Calculated properties

| Compound | Space group | experiment | Method | Remark | Result |
|---|---|---|---|---|---|
| RaB$_{2}$C$_{2}$ | I4/mcm, no. 140 | - | r²SCAN | - | energy of formation -0.2 eV per atom |
| La$_{11}$Zn$_{4}$Al$_{9}$ | Cmmm, no. 65 | - | r²SCAN | - | field gradient Vzz (Zn) 3.28 ×10²¹ V/m²; field gradient's asymmetry (Zn) 0.83; quadrupole coupling size (Zn) 9.68 MHz; highest NQR line (Zn) 2.63 MHz |
| SrNi$_{2}$Fe$_{2}$O$_{7}$ | I4/mmm, no. 139 | - | r²SCAN+U | - | net moment 0.0 μB per atom |
| TiOF | Pmmn | - | r²SCAN+U+rVV10 | - | electrons per atom (filled shells, Ti 3d) 2.0; band centre from the valence band top (filled shells, Ti 3d) -3.28 eV; electrons per atom (filled shells, O 2p) 5.0; band centre from the valence band top (filled shells, O 2p) -4.86 eV; electrons per atom (filled shells, F 2p) 5.6; band centre from the valence band top (filled shells, F 2p) -6.10 eV |
| Rb2LiPaTe4 | P2/m | - | HSE | - | theoretical band gap 1.6 eV |
| Fe$_{2}$CoSi | Pmmm, no. 47 | Fe2CoSi (F-43m): saturation moment per atom 1.22 μB (polycrystal, 5 K, SQUID magnetometry at 5 T) | r²SCAN + spin-orbit coupling | - | spin magnetisation 1.52 T |
| C4H10DyN3O12 | P-1 | - | r²SCAN+rVV10 | 4f levels left out | gap slope with pressure -4.4 meV/GPa; theoretical gap slope with log volume 0.10 eV; theoretical least direct gap slope with log volume 0.00 eV; hydrostatic bulk modulus 22.4 GPa |
| NaCuZrSe$_{2}$S | Cmcm, no. 63 | - | r²SCAN | - | field gradient Vzz (Se) 7.68 ×10²¹ V/m²; field gradient's asymmetry (Se) 0.10; field gradient Vzz (S) 2.10 ×10²¹ V/m²; field gradient's asymmetry (S) 0.30; quadrupole coupling size (S) 3.53 MHz; highest NQR line (S) 1.79 MHz |
| Sc4PtGe3 | Pmm2 | - | r²SCAN | - | permittivity at 633 nm (ε1) -0.27; permittivity at 633 nm (ε2) 18 |
| Fe2Co2Pt3 | Cmmm | - | r²SCAN | - | net moment 1.6 μB per atom |
| TiPd$_{8}$ | I4/mmm, no. 139 | - | r²SCAN | - | elastic constant (C11) 291 GPa; elastic constant (C12) 107 GPa; elastic constant (C13) 169 GPa; elastic constant (C33) 229 GPa; elastic constant (C44) 93.1 GPa; elastic constant (C66) 33.5 GPa |
| Y3Fe7B2 | R-3m | - | r²SCAN | - | mean Bader charge (Y) 1.47 e; mean Bader charge (Fe) -0.35 e; mean Bader charge (B) -0.97 e |